HSEsol run on KClF2 (R-3m), (11-20) surface, 10.8 Å film finished: calculated lowest direct bandgap = 5.174 eV
DFT (r2SCAN) run on Sc3Y3SiSe3S2 (P1) finished: D_calc = 4.694 g/cc, mean NN distance = 2.700 angstrom, lattice constant a = 6.775 angstrom, length of lattice vector b = 6.776 angstrom, length of lattice vector c = 6.892 angstrom, mean nearest-neighbour (NN) distance of yttrium for a coordination number of 6 = 2.822 angstrom
DFT (r2SCAN) run on Al2Zn2La (I4/mmm) finished: lattice constant a = 4.246 angstrom, length of lattice vector c = 10.96 angstrom; vs experiment: a = 4.292, c = 11.015 Å (diffraction)
DFT (r2SCAN) run on VCoGe (F-43m), As substituting for Ge, 1 in 8 (remark: doubtful: the moment doesn't fit the electron count, so bands are partly filled on this k-mesh) finished: net spin magnetic moment per cell = 0.689 μ_B, highest spin moment of any atom = 0.330 μ_B
DFT (r2SCAN) run on Nb4Ru5Zn (P4/mmm), (110) surface, 8.9 Å film finished: work function = 4.51 eV
r²SCAN+rVV10 run on NiPdMgO4 (Imma), platinum-for-palladium substitution (Pt_Pd), 1 in 4 finished: electronic density of states near the Fermi level (within about 0.4 eV) = 0.184 states/eV per atom, degree of spin polarisation around EF = 32.74 %, net spin magnetic moment per cell = 7.833 μ_B, highest spin moment of any atom = 1.648 μ_B
DFT (r2SCAN) run on AgNa2CsO2 (Fmmm) finished: calculated E_gap = 2.32 eV
vdW-DF2 run on AuRuLa4 (110) surface (C2/c), 13.9 Å film finished: electronic density of states near the Fermi level (within about 0.2 eV) = 1.109 states/eV per atom
hybrid DFT (HSE06) run on NiPtBa2 (R3m) finished: electronic density of states near the Fermi level (within about 0.2 eV) = 0.436 states/eV per atom, degree of spin polarisation around EF = -22.90 %, highest spin moment of any atom = 0.580 μ_B
DFT (r2SCAN) run on PbSe (Cmcm) finished: atomic volume = 29.8 Å3/atom; vs experiment: PbSe (Fm-3m): volume = 28.45 Å³/atom (120 K, diffraction)
hybrid DFT (HSE06) run on HgCd5Se4Te2 (Cm), neutral antisite selenium on the tellurium sublattice (Se_Te) (next to 4 Cd), 36-atom cell, from the pure elements finished: defect formation energy = -0.40 eV
DFT-PBEsol run on Ca3Au4Ge2 (C2/m) finished: electronic density of states near the Fermi level (within about 0.2 eV) = 0.429 states/eV per atom, G_Hill = 29.46 GPa, E_Hill = 77.41 GPa, ν_VRH = 0.314, polycrystalline longitudinal elastic wave velocity vl = 3.441 km s⁻¹, vt (polycrystal) = 1.792 km s⁻¹
MACE-MPA-0 (machine-learned potential) run on CaBi2O6 (P-31m) finished: softest optical mode frequency at q = 0 (negative if unstable) = 67.98 cm⁻¹
HISS+SOC run on Pb2HgS3 (C2/m), (100) surface, 18.0 Å film (remark: doubtful: it includes the strain energy of another functional's geometry) finished: surface formation energy = 0.29 J/m^2
DFT-PBEsol run on InNi2CoSb (P-6m2), neutral antisite nickel on the antimony sublattice (Ni_Sb), 30-atom cell, from the pure elements finished: defect formation energy = 1.85 eV
r²SCAN+rVV10 run on Li2MnSnSe4 (I-4), neutral Se vacancy, 32-atom cell, from the pure elements (remark: doubtful: it includes the strain energy of another functional's geometry) finished: defect formation energy = 2.20 eV